AlCu3Pt4 (space group #139), (001)-plane biaxial strain: +2% by DFT-r2SCAN → electronic density of states near the Fermi level (within about 0.2 eV) 0.343 states/eV per atom, ΔE vs. the undeformed cell 3.630 meV atom⁻¹
AlOs8 (space group #139), constrained to the Fe8Al lattice by DFT-PBEsol → electronic density of states near the Fermi level (within about 0.2 eV) 0.878 states/eV per atom
GeSiC (space group #46), at a pressure of 4.5 GPa by DFT-r2SCAN → electronic density of states near the Fermi level (within about 0.2 eV) 0.354 states/eV per atom
CrTa2 (space group #139), +1% uniaxial strain parallel to [110] by DFT (LDA) → electronic density of states near the Fermi level (within about 0.2 eV) 1.148 states/eV per atom, average band velocity magnitude at E_F 3.821 10⁵ m/s
ordered Mg0.25Zn0.75Co (space group #123) by DFT-r2SCAN → electronic density of states near the Fermi level (within about 0.2 eV) 0.690 states/eV per atom, spin polarization near the Fermi level -58.58 %, largest local spin magnetic moment μ_spin 1.726 μB
RuTa5 (space group #65), shear strain of +4.5% between the [010] and [100] directions by revTPSS → electronic density of states near the Fermi level (within about 0.2 eV) 0.744 states/eV per atom
SnMn3 (space group #225), uniaxially strained by -4.5% along [001], zero transverse strain by DFT-PBEsol (remark: not the ground state; doubtful) → electronic density of states near the Fermi level (within about 0.2 eV) 0.716 states/eV per atom, average band velocity magnitude at E_F 1.845 10⁵ m/s, spin polarization near the Fermi level 92.47 %, largest local spin magnetic moment μ_spin 2.920 μB, magnetocrystalline anisotropy energy (positive for an easy axis) -0.030 meV atom⁻¹, E_MCA/V (easy axis positive) -0.365 MJ/m³; vs measured: unstrained SnMn3 (P63/mmc): ordered moment = 3 μB (for Mn, by neutron diffraction)
Zn6Fe (space group #225), (111)-plane biaxial strain: +1% by EV93 → electronic density of states near the Fermi level (within about 0.2 eV) 0.252 states/eV per atom, spin polarization near the Fermi level 44.05 %
Ti5TaC4 (space group #156) by HSE12s → electronic density of states near the Fermi level (within about 0.2 eV) 0.226 states/eV per atom, spin polarization near the Fermi level 3.41 %, largest local spin magnetic moment μ_spin 0.374 μB
PdTe (space group #216) by AM05 → electronic density of states near the Fermi level (within about 0.2 eV) 0.824 states/eV per atom
CdAlPt4Ca4 (space group #47) by AM05 (remark: doubtful) → electronic density of states near the Fermi level (within about 0.2 eV) 0.354 states/eV per atom
PbSiGe2 (space group Pmm2), +0.75% biaxial strain in the (001) plane by DFT (LDA) → electronic density of states near the Fermi level (within about 0.2 eV) 0.129 states/eV per atom
ScPtAuCu (space group Pmmm) by HSE12s → electronic density of states near the Fermi level (within about 0.2 eV) 0.394 states/eV per atom, average band velocity magnitude at E_F 6.214 10⁵ m/s
La4O3 (space group #139) by DFT-HSE06 → electronic density of states near the Fermi level (within about 0.2 eV) 0.458 states/eV per atom
CoIr3 (space group #139), +2% uniaxial strain parallel to [001] by WC → electronic density of states near the Fermi level (within about 0.2 eV) 1.204 states/eV per atom, average band velocity magnitude at E_F 4.335 10⁵ m/s, spin polarization near the Fermi level -0.26 %, largest local spin magnetic moment μ_spin 0.937 μB
Ni3Pt4Cu (space group P4/mmm) by DFT-PBEsol → electronic density of states near the Fermi level (within about 0.2 eV) 1.360 states/eV per atom, spin polarization near the Fermi level -40.94 %, largest local spin magnetic moment μ_spin 0.696 μB, magnetocrystalline anisotropy energy (positive for an easy axis) 0.228 meV atom⁻¹, E_MCA/V (easy axis positive) 2.818 MJ/m³, orbital contribution to the magnetic moment of the most magnetic element 0.018 μB
HfTi3O (space group #221) by DFT (LDA) → electronic density of states near the Fermi level (within about 0.2 eV) 0.799 states/eV per atom, VRH shear modulus G 83.65 GPa, Young's modulus E in the Hill approximation 215.1 GPa, single-crystal elastic constant C11 256.4 GPa, single-crystal elastic constant C12 123.0 GPa, single-crystal elastic constant C44 97.27 GPa
NiPd3Fe3Mn (space group #25), (001)-plane biaxial strain: +0.8% by DFT-PBEsol (remark: doubtful: the average over energy may be far from the value at the Fermi level itself, and can even change the other way) → electronic density of states near the Fermi level (within about 0.2 eV) 0.697 states/eV per atom
Ni2ZrGe (space group #194) by DFT-PBEsol → electronic density of states near the Fermi level (within about 0.2 eV) 0.703 states/eV per atom
Pd8Zr (space group #139), at a pressure of 2 GPa by DFT-PBEsol → electronic density of states near the Fermi level (within about 0.2 eV) 0.934 states/eV per atom
Sn3S3Se2Te (space group #156), (0001)-plane biaxial strain: -0.8% by BEEF-vdW (remark: doubtful: the average over energy may be far from the value at the Fermi level itself, and can even change the other way) → electronic density of states near the Fermi level (within about 0.2 eV) 0.153 states/eV per atom
Cu3Ag5 (space group #10) by LDA (VWN) → electronic density of states near the Fermi level (within about 0.2 eV) 0.310 states/eV per atom
ZnZrMg (space group #129) by DFT-r2SCAN → electronic density of states near the Fermi level (within about 0.2 eV) 0.520 states/eV per atom
Mo2TaS4 (space group #12), constrained to the VMo2S4 lattice by DFT-r2SCAN → electronic density of states near the Fermi level (within about 0.2 eV) 0.476 states/eV per atom